1. PbNb2O6 (R3, No. 146): DFT-PBE cell volume per atom 14 Å^3/atom; vs observed: PbNb2O6 (R3m): volume 13.62 Å³/atom (diffraction)